With PBEsol, we obtain for a sheet of Pd2TeSeS2 (both in-plane lattice constants changed by +1%) (remark: doubtful) an EA of 4.28 eV. Calculations on orthorhombic Zr2NTe (Pmm2, No. 25) (-3% (100) biaxial strain) with r2SCAN yield a near-Fermi-level density of states (DOS, window half-width ≈ 0.2 eV) of 0.523 states/eV per atom. Calculations on InAlO3 (R32) (+2.25% uniaxial strain along [0001]) with optB88-vdW (remark: doubtful) yield a hole eff. mass (directional harmonic avg.) of 1.853 m_0. Calculations on tetragonal ordered HgS0.4Se0.6 (I-4m2, No. 119) with PET-OMat-S (machine-learned potential) (remark: without LO-TO splitting) yield a highest phonon wavenumber at q = 0 (without LO–TO splitting) of 222 cm^-1. Calculations on trigonal PbSiP2 (P3m1, No. 156) (under 4 GPa) with PBE+D3(BJ) yield a wavenumber of the lowest-lying optical phonon at the Brillouin zone centre (negative if imaginary) of 39.30 cm^-1. Calculations on rhombohedral Hf2WTi2C5 (R3m, No. 160) (uniaxial strain ∥ [1-100]: +1.5%) with PBEsol yield a mean ε_trans of -0.314 %. With PET-OMAD-S (machine-learned potential), we obtain for rhombohedral PbGeAs2 (R3m, No. 160) (remark: doubtful: it includes the strain energy of another functional's geometry) an E_form of 0.11 eV per atom. With PET-OMAD-S (machine-learned potential), we obtain for a sheet of BiSbS3 an average in-plane Young's modulus Y2D of 54.35 N/m. With PBEsol, we obtain for rhombohedral InGaO3 (R32, No. 155) a density ρ of 6.907 g/cm3, an average nearest-neighbor distance ⟨dNN⟩ of 2.029 Å, a unit cell dimension a of 5.280 Å, a c of 13.90 Å and a Ga-site bond length averaged over the 6 nearest neighbours of 2.025 Å. With LDA, we obtain for Pb4SnSe5 (I4/mmm) (+1.5% shear strain between [100] and [001]) an average nearest-neighbor distance ⟨dNN⟩ of 2.989 Å, a shortest center-to-vertex distance in the Sn coordination polyhedron of 2.946 Å and a distance from tin to the furthest atom in its first coordination sphere of 3.008 Å. Calculations on α-BeCl2 (Ibam) (+2% biaxial strain in the (100) plane, other dimensions held) with MACE-MPA-0+D3(BJ) (machine-learned potential) yield an E_strained − E_unstrained of 2.493 meV per atom and a mean biaxial stress (tension positive) of 0.814 GPa. Calculations on tetragonal ordered Sc0.6Ga0.4N (I4/mmm, No. 139) (-1.2% (001) biaxial strain) with PBE yield a volume per atom of 10.8 Å³ per atom. With CHGNet 0.3.0+D3(BJ) (machine-learned potential), we obtain for rhombohedral LAO (R-3c, No. 167) a volume per atom of 10.9 Å³ per atom. Measurements on it find a volume of 11.05 Å³/atom (diffraction). Calculations on rutile hafnia with PBE yield a density ρ of 9.161 g/cm3, an average nearest-neighbor distance ⟨dNN⟩ of 2.097 Å, a unit cell dimension a of 4.861 Å, a c of 3.229 Å and a minimum nearest-neighbour distance for Hf of 2.097 Å. Experiment gives HfO2 (phase not stated) a density of 10.2 g/cm³. Calculations on a sheet of BiSbTe3 with PBE yield a wavenumber of the lowest-lying optical phonon at the Brillouin zone centre (negative if imaginary) of 32.39 cm^-1. With PBEsol, we obtain for bct tin (I4/mmm, No. 139) (initial structure: I4/mmm) a density ρ of 7.523 g/cm3, an average nearest-neighbor distance ⟨dNN⟩ of 3.249 Å, a unit cell dimension a of 3.878 Å, a c of 3.484 Å and a minimum nearest-neighbour distance for Sn of 3.249 Å. Measurements on it find a = 3.182, c = 5.831 Å (diffraction). Measurements on Sn (white (β), I41/amd) find a density of 7.28 g/cm³ (298 K).